DFT results

## Ti5Sn3 (space group P63/mcm), Bi substituting for Sn, 1 in 12
PBEsol results
substitution energy E_sub: 0.6 eV

## intermetallic Co4Ni3Ag (space group P2/m, No. 10), neutral nickel-site vacancy (next to 8 Co and 4 Ni), 32-atom cell
PBEsol results
DOS near EF (about ±0.4 eV): 1.165 states/eV per atom
spin polarisation near the Fermi level: -70.02 %
total spin magnetic moment of the cell: 33.94 Bohr magnetons
max. atomic spin moment ms: 1.790 Bohr magnetons

## intermetallic MgZr3Co2 (space group P4/mmm, No. 123), (110) surface plane, 6.5 Å film
PBEsol results
remark: doubtful
DOS near EF (about ±0.2 eV): 1.053 states/eV per atom

## Ta2RuNiSn2 (space group I-42d), Co substituting for Ru, 1 in 4
WC results
remark: doubtful: it includes the strain energy of another functional's geometry
substitution energy E_sub: 0.2 eV

## Hf3TiS4Se4 (space group P-3m1), Cl substituting for S (site 2 of 2), 1 in 12
rVV10 results
DOS near EF (about ±0.4 eV): 0.284 states/eV per atom

## InAlSe3 (indium aluminum selenide) (space group R3m, No. 160), nanosheet, 1 layer
HSE06+BSE results
binding energy of the lowest zero-momentum exciton: 0.476 eV

## Cu4MnTe4 (copper manganese telluride) (space group I-42m, No. 121), iron-for-manganese substitution, 1 in 4
r²SCAN+rVV10 results
DOS near EF (about ±0.4 eV): 0.443 states/eV per atom
spin polarisation near the Fermi level: 29.41 %
total spin magnetic moment of the cell: 14.15 Bohr magnetons
max. atomic spin moment ms: 4.103 Bohr magnetons

## MgLaCuP2 (magnesium lanthanum copper phosphide) (space group P3m1, No. 156)
HSE06 results
conduction-band effective mass: 0.50 m0

## Ag6Mo2O7F3Cl (space group P3m1, No. 156)
GW (G₀W₀@r²SCAN) results
calculated widest gap in the density of states around EF: 2.907 eV
calculated energy of the lowest unoccupied state relative to the highest occupied state: 2.907 eV

## Ni8Zr7Ti (space group I4/mmm)
SevenNet-l3i5 (machine-learned potential) results
volume: 16 Å^3/atom

## La4InGe (lanthanum indium germanide) (space group P2_1/m, No. 11)
r²SCAN results
DOS near EF (about ±0.4 eV): 1.028 states/eV per atom

## V3FePt12 (space group P4/mmm)
PBEsol results
formation energy: -0.4 eV atom⁻¹

## beta-W-type Nb3In, zirconium-for-indium substitution, 1 in 8
HSE06 results
DOS near EF (about ±0.4 eV): 0.905 states/eV per atom

## intermetallic Fe2PtNi (space group I-4m2, No. 119), (100) surface plane, 3.7 Å film
PBEsol+DMFT results
maximum long-time d-shell magnetic moment in the paramagnetic phase: 2.839 Bohr magnetons
maximum equal-time d-shell moment: 2.958 Bohr magnetons

## Cs2PdH6 (cesium palladium hydride) (space group Fm-3m, No. 225)
HSE06 results
formation energy: -0.3 eV atom⁻¹

## orthorhombic EuI2 (space group Pbca, No. 61), neutral iodine-site vacancy (3-fold site), 24-atom cell
r²SCAN results
total spin magnetic moment of the cell: 57 Bohr magnetons
max. atomic spin moment ms: 7.061 Bohr magnetons

## Pb5Sn2Se7 (space group C2/m)
PBEsol results
lattice parameter a: 13.55 Å
lattice parameter b: 6.061 Å
c-axis lattice parameter: 9.585 Å
mass density: 7.781 g cm⁻³
average nearest-neighbour interatomic distance: 3.001 Å
conventional-cell β: 98.15 degrees

## Pb5HgTe6 (space group C2/m), (010) surface, 6.8 Å film
HISS results
E_vac − E_CBM: 4.3 eV

## ZrPtGe (space group P63mc)
PBEsol results
volume: 18 Å^3/atom
measured: ZrPtGe (Pnma): volume = 16.91 Å³/atom (295 K, diffraction)

## Y2Ir3GaSi4 (yttrium iridium gallium silicide) (space group P-4m2, No. 115)
PBEsol results
DOS near EF (about ±0.4 eV): 0.477 states/eV per atom

## ZrS2I2, arsenic-for-sulfur substitution (site 2 of 2) in a sheet, 1 in 12
r²SCAN results
E_vac − E_CBM: 5.1 eV

## K5H3F2 (space group C2/m, No. 12), (010) surface plane, 5.8 Å film
SevenNet-l3i5 (machine-learned potential) results
surface energy: 0.4 J m⁻²

## Cd3SnPb2As3Sb3 (space group Cm, No. 8)
r²SCAN+rVV10+SOC results
DOS near EF (about ±0.4 eV): 0.139 states/eV per atom

## InCrO3 (space group Pnma), (001) surface, 10.3 Å film
HISS results
remark: not the ground state
E_vac − E_CBM: 3.6 eV

## ordered Sr0.5Ca0.5O2 (space group C2/m, No. 12), (010) surface plane, 4.7 Å film
PBEsol results
E_vac − E_CBM: 1.3 eV

## Ti5Nb3N8 (titanium niobium nitride) (space group P-1, No. 2), vanadium-for-niobium substitution (site 1 of 2), 1 in 6
PBEsol results
DOS near EF (about ±0.4 eV): 0.455 states/eV per atom
spin polarisation near the Fermi level: 2.14 %
total spin magnetic moment of the cell: 0.458 Bohr magnetons
max. atomic spin moment ms: 0.441 Bohr magnetons

## BaYZn2Ge2 (barium yttrium zinc germanide) (space group P6_3/mmc, No. 194), aluminum-for-zinc substitution, 1 in 12
HSE06 results
DOS near EF (about ±0.4 eV): 0.427 states/eV per atom

## SrMnSi (space group P4/nmm)
PET-OMat-S (machine-learned potential) results
remark: doubtful: it relaxed to a cell whose proportions differ from the given one's by over 8%
Hill shear modulus: 31.43 GPa
E_Hill: 75.70 GPa
elastic stiffness coefficient c11: 93.84 GPa
elastic stiffness coefficient c12: 14.09 GPa
elastic stiffness coefficient c13: 31.35 GPa
elastic stiffness coefficient c33: 50.60 GPa

## intermetallic Au3Cu (space group Pmmn, No. 59), (100) surface plane, 11.6 Å film
EAM (force field) results
surface energy: 1.1 J m⁻²

## Al6N2P3As (space group Cm, No. 8), neutral phosphorus-site vacancy (site 2 of 3), 36-atom cell
PBEsol results
calculated widest gap in the density of states around EF: 0.422 eV
calculated energy of the lowest unoccupied state relative to the highest occupied state: 0.000 eV

## Y3Sb2Se (space group P-3m1), (11-20) surface, 6.4 Å film
HSE06 results
DOS near EF (about ±0.2 eV): 0.352 states/eV per atom

## Cu2AlBSe4 (space group I-4)
HSE06 results
volume: 19 Å^3/atom